DFT results

When the ScWN3 (001) surface (P21/m, #11) (t_film = 15.0 Å) is calculated with DFT-LDA, the valence band maximum below the vacuum level is 5.69 eV.

When the MgLaNi2Ga2 (11-20) surface (P-3m1, #164) (t_film = 8.4 Å) is calculated with vdW-DF-C09, the work function Φ is 3.59 eV.

When neutral antisite Mo on the Nb sublattice in NbWMo2 (P4/mmm, #123) (32-atom supercell) is calculated with r2SCAN+SOC, the mean density of states in a window of roughly ±0.4 eV centred on EF is 0.460 states/eV per atom.

When a two-dimensional crystal of SnZnSe2 (P63mc, #186) (N = 2 layers) is calculated with DFT-LDA (remark: doubtful), the EA is 5.69 eV.

When the ordered Sr0.2Ca0.8S (100) surface (C2/m, #12) (t_film = 11.6 Å) is calculated with WC, the EA is 2.53 eV.

We ran r2SCAN+D3(BJ) on 1T-NbTe2 and found that its lattice parameter a is 3.688 Å and its lattice parameter c is 6.861 Å. As measured, NbTe2 (P-3m1) has a = 3.66 Å (nanostructure).

We ran r2SCAN meta-GGA on Rh replacing Ti in Ti3Se4 (P63/m, #176) (1-in-12 replacement) and found that its lattice parameter a is 9.872 Å, its lattice parameter c is 3.599 Å, its average of the 6 shortest interatomic distances from the doping site is 2.632 Å and its change in cell volume per atom is -0.114 %.

We ran r2SCAN meta-GGA on LaPt4CuGa2 (R-3m, #166) and found that its volume is 17.4 A^3/atom.

We ran PET-MAD-S 1.6 (machine-learned potential) on the RaAg2SnS4 (010) surface (I222, #23) (t_film = 7.2 Å) and found that its specific surface energy is 0.31 J m-2.

We ran GGA-PBEsol on neutral H at an interstitial site in Rb2KAs (P63/mmc, #194) (32-atom cell, chemical potentials of the pure elements) and found that its formation enthalpy is 0.37 eV.

We ran r2SCAN meta-GGA on the (110) surface of CaLa4Zn5 (P4/mmm) (10.4 Å film) and found that its specific surface energy is 0.80 J m-2.

We ran HSE06 hybrid DFT on the Ca4YIn5 (110) surface (P4/mmm, #123) (t_film = 8.0 Å) (remark: doubtful: it includes the strain energy of another functional's geometry) and found that its specific surface energy is 0.75 J m-2.

We ran GGA-PBEsol on Br replacing I in a sheet of ZrS2I2 (1-in-12 replacement) and found that its substitution energy is -0.47 eV.

We ran GGA-PBEsol on a neutral Si vacancy (site 1 of 3) in Ti4Pt4GeSi3 (R3m) (36-atom cell) (remark: doubtful: the moment doesn't fit the electron count, so bands are partly filled on this k-mesh) and found that its net spin magnetisation per cell is 0.926 μ_B and its max. atomic spin moment ms is 0.094 μ_B.

We ran r2SCAN meta-GGA on neutral Xe at an interstitial site in Pd5Al3 (P63/mcm, #193) (32-atom supercell) and found that its mean density of states in a window of roughly ±0.4 eV centred on EF is 0.279 states/eV per atom.

We ran DFT-LDA on B substituting for C in Ge3SiC (C2/m) (1 in 6) (remark: doubtful: it includes the strain energy of another functional's geometry) and found that its substitution energy is -1.55 eV.

We ran DFT-LDA on ordered MoS1.5Se0.5 (R3m, #160) and found that its calculated energy gap between occupied and unoccupied states is 0.144 eV.

When HfRhNiZn (I-4m2, #119) is calculated with r2SCAN meta-GGA, the lattice parameter a is 4.059 Å and the lattice parameter c is 6.997 Å.

We ran PET-OMAD-S (machine-learned potential) on a neutral Zn-on-Ga antisite (site 3 of 3) in Ba2ZnGa4Ge3 (P-4m2) (30-atom cell, from the pure elements) and found that its formation enthalpy is 0.11 eV.

We ran r2SCAN meta-GGA on Ag replacing Pd in BaSr3Pd (Pm-3m, #221) (doped with 25% silver) and found that its lattice parameter a is 6.201 Å, its average of the 6 shortest interatomic distances from the doping site is 3.192 Å and its change in cell volume per atom is 2.289 %.

We ran HSE06 hybrid DFT on N replacing O (site 4 of 4) in TiSi3O8 (P2/m, #10) (doped with 12.5% nitrogen) and found that its calculated max. energy gap near EF is 2.691 eV, its calculated energy gap between occupied and unoccupied states is 2.691 eV, its net spin magnetisation per cell is 1 μ_B and its max. atomic spin moment ms is 0.622 μ_B.

We ran rSCAN on MgCdZnSe3 (P3m1, #156) (remark: doubtful: it includes the strain energy of another functional's geometry) and found that its E_f is -1.00 eV atom⁻¹.

When the (10-10) surface of Ti5Ni7 (P-3m1) (4.1 Å film) is calculated with r2SCAN meta-GGA, the specific surface energy is 2.34 J m-2.

When Ca2IrO4 (Cmmm, #65) is calculated with r2SCAN meta-GGA, the calculated VBM–CBM gap is 0.00 eV.